With HSE06, we obtain for Pt4Sn3GeSe4 (P1) a heat of formation of -0.7 eV atom⁻¹.
Calculations on a (001)-oriented surface of α-silver metavanadate (10.6 Å film) with LDA+U yield a VBM depth below vacuum of 7.1 eV.
Calculations on a (110)-oriented surface of orthorhombic cerium silicide (Ce2Si7) (Cmmm) (5.7 Å film) with PBEsol yield a work function φ of 4.0 eV.
Calculations on a (111) slab of Mg-Ga compound Mg3Ga (about 12 Å thick) with HSE06 yield a work function φ of 3.8 eV.
With r2SCAN+SOC, we obtain for the (11-20) surface of Ag5Al (P-3m1) (8.7 Å film) a work function φ of 4.2 eV.
With WC, we obtain for a (100)-oriented surface of tetragonal Ta-Al compound Ta3Al2 (P4/mbm) (10.4 Å film) (remark: doubtful: it includes the strain energy of another functional's geometry) a surface energy γ of 2.8 J m-2.
With HISS, we obtain for a (11-20)-oriented surface of rhombohedral Al2Ga2NP3 (R3m) (5.5 Å film) a computed electronic band gap of 1.7 eV.
Calculations on the point defect Na_In in β-indium monoselenide (1 in 16) with r2SCAN+D3(BJ) yield a cell length a of 4.061 Å, a unit-cell parameter c of 16.73 Å, a ⟨d⟩ from the doped site to its 4 NNs of 3.061 Å and a relative change in volume per atom of 0.226 %.
With rVV10, we obtain for ScBr2I (C2/m) (remark: without LO-TO splitting) a highest-frequency Γ mode without LO–TO splitting of 271 cm-1.
Calculations on a (100)-oriented surface of tetragonal Au-Al compound Au4Al (I4/m) (10.8 Å film) with PBEsol yield a computed electronic band gap of 0.0 eV. Measurements on bulk Au4Al (cubic) find a band gap of 0 eV (metallic, no gap).
Calculations on the point defect Pt_Si in ThSi2-type yttrium disilicide (I41/amd) (1 in 20) with vdW-DF3-opt1 yield a density of electronic states g(E) within roughly 0.4 eV on either side of the Fermi level of 0.422 states/eV per atom.
With r2SCAN, we obtain for orthorhombic dinickel boride (Pnma) a V/N of 9 A^3/atom. Experimentally, Ni2B (I4/mcm) has a volume of 8.82 Å³/atom (diffraction).
With r2SCAN+rVV10, we obtain for the neutral point defect V_Sc (6-fold site) in tetragonal Sc5CSe4 (I4/m) (30-atom cell, from the pure elements) a formation enthalpy of 2.0 eV.
Calculations on the point defect Cr_Sn in cubic Ir-Sn compound IrSn2 (Fm-3m) (1 in 16) with PBEsol yield a density of electronic states g(E) within roughly 0.4 eV on either side of the Fermi level of 0.457 states/eV per atom, an electron spin polarization in an energy window around E_F of 5.71 %, a cell spin magnetic moment of 2.025 μ_B and a largest single-site spin moment (m_max) of 2.639 μ_B.
Calculations on rhombohedral magnesium cadmium platinum silicide (MgCdPt3Si) (R3m) with PBEsol yield a ΔE_mix vs. R-3m Mg2Pt3Si and R-3m Cd2Pt3Si of -12.69 meV atom⁻¹.
With r2SCAN, we obtain for the neutral point defect V_Fe in tetragonal Fe-Rh-Al compound FeRh2Al3 (P4/mmm) (24-atom cell, from the pure elements) a formation enthalpy of 0.7 eV.